V2MnFe (P4/mmm) by DFT (PBE) → computed band gap 0.0 eV
orthorhombic Al₄P₃As (No. 38) by DFT (PBE) → computed band gap 1.3 eV
trigonal Al₈Te₄Se₃S (No. 156), biaxially strained by -3.6% in the (0001) plane, cell otherwise fixed by HSE06@PBE → computed band gap 1.2 eV
rhombohedral NbTaLi₂O₆ (No. 146), -0.8% strain applied along the [0001] axis by DFT (PBEsol) → computed band gap 3.4 eV
tetragonal NiCoC₂ (No. 123), same cell size and shape as CoNiB₂ by r2SCAN meta-GGA → computed band gap 0.0 eV
hexagonal GeSnSeTe (No. 187) by DFT-LDA → computed band gap 0.2 eV
monoclinic BiSbS₃ (No. 5), under biaxial strain of +1.2% in the (100) plane by HSE06 hybrid DFT → computed band gap 2.0 eV
Al2InN3 (Immm) by RPBE → computed band gap 2.5 eV
gahnite (Al₂ZnO₄), under biaxial strain of -2.4% in the (001) plane by DFT (PBEsol) → computed band gap 4.1 eV
trigonal ZnCdMg₂O₄ (No. 156), ordering with P3m1 symmetry, 10% of pairs unlike by HSE06@PBE → computed band gap 2.0 eV
Al3GaO6 (Cm), +4.5% biaxial strain in the (010) plane by HSE06@PBE → computed band gap 4.8 eV; vs expt.: Al3GaO6 (alloy, R-3c): band gap = 7.88 eV (film, XPS energy-loss onset)
tetragonal ZrPbO₃ (No. 99), under biaxial strain of -1.5% in the (100) plane by DFT (PBE) → computed band gap 2.2 eV